## tetragonal PbSnTe2(110) (P4/mmm), 6.4 Å film
PBEsol results
electron affinity: 3.43 eV

## CeCuSb2 (P4/nmm), (100) surface, 4.3 Å film
PBEsol results
spin polarisation near the Fermi level: 85.95 %
largest spin moment on one atom: 0.832 μB

## cubic Ba2SnTiO6 (Fm-3m), point defect Bi_Ti, 1 in 4
PBEsol results
lattice constant a: 8.224 Å
mean distance from the doped site to its 6 nearest neighbours: 2.130 Å
change in volume per atom: 4.018 %

## tetragonal ZrOS(100), 9.0 Å film
r²SCAN+D3(BJ) results
computed band gap: 1.93 eV

## orthorhombic C3Si7 (Imm2)
PET-OMAD-S (machine-learned potential) results
bulk modulus: 138 GPa

## rhombohedral CdSiN2 (R3m), point defect Ag_Cd, 1 in 7
r²SCAN+rVV10 results
net spin moment of the cell: 1.074 μB
largest spin moment on one atom: 0.181 μB

## Na3As-type Li3P(11-20), 4.2 Å film
PBE results
mean distance to the nearest neighbour: 2.421 Å
distance between the film's outermost nuclei: 2.551 Å
shortest distance between two atoms: 2.358 Å

## PtGa (P213)
PBE results
volume: 15.4 Å³/atom

## ordered AlSe0.5S0.5, point defect Cd_Al (next to 1 Al and 3 S) in a sheet, 12.5% Cd
r²SCAN+D3(BJ) results
remark: doubtful
electron affinity: 6.17 eV

## trigonal HfZrTiN3 (P3m1), point defect v_N[0] (next to 3 Hf and 3 Ti), 24-atom cell, from the pure elements
LDA results
remark: doubtful: it includes the strain energy of another functional's geometry
defect formation energy: 3.68 eV

## ZrSiO4, (110) film, about 9 Å thick, with Se for the outermost O
HSE06@PBE results
electron affinity: 3.36 eV

## t-BaSnF4
SCAN results
mean electron mass: 0.63 m_e

## Li2AgPb, (110)-oriented film, about 9 Å thick
PBEsol results
lattice constant a: 4.687 Å
lattice constant b: 6.628 Å
mean distance to the nearest neighbour: 2.761 Å
height between the outermost atoms: 7.772 Å

## trigonal ordered Mg0.5Cd0.25Zn0.25O (P3m1), point defect v_Cd[0], 32-atom cell, from the pure elements
SevenNet-0 (machine-learned potential) results
defect formation energy: 4.12 eV

## In2SeS (R3m), neutral Se interstitial, 28-atom cell, from the pure elements
PBE+D3 results
remark: doubtful: it includes the strain energy of another functional's geometry
defect formation energy: 1.48 eV

## monoclinic RuNiGe2 (P2_1)
MACE-MPA-0 (machine-learned potential) results
lowest optical phonon at the zone centre (negative if imaginary): 98.54 cm⁻¹

## monoclinic PtFeCo3Ni3 (C2/m)
revPBE results
density of states within about 0.4 eV of the Fermi level: 1.034 states/eV per atom
spin polarisation near the Fermi level: -60.58 %
largest spin moment on one atom: 2.868 μB

## In3Al2P3As2 (Cm)
r²SCAN results
energy of formation: -0.49 eV/atom

## Ge-I
GFN1-xTB (tight binding) results
volume: 24.4 Å³/atom
observed: volume 22.64 Å³/atom (298 K, diffraction)

## zinc-blende GaN(110), 20.7 Å film
optB86b-vdW results
computed band gap: 1.57 eV
observed: bulk GaN (zincblende, F-43m): band gap 3.3 eV (0 K, direct)

## Si5Ge7N16 (P1), neutral N vacancy (site 16 of 16), 28-atom cell
PBE results
computed gap between filled and empty levels: 0.000 eV

## Hf2Au, (110)-oriented film, about 9 Å thick, with Cd for the outermost Au
r²SCAN results
computed band gap: 0.00 eV

## rock-salt ScC(001) (Fm-3m), 9.3 Å film
PBEsol results
work function: 4.12 eV

## rhombohedral ordered InP0.5Sb0.5 (R3m)
MACE-MPA-0 (machine-learned potential) results
shear modulus (Hill average): 18.27 GPa
Young's modulus (Hill average): 48.64 GPa
elastic constant C11: 80.55 GPa
elastic constant C12: 36.45 GPa
elastic constant C13: 30.98 GPa
elastic constant C33: 74.41 GPa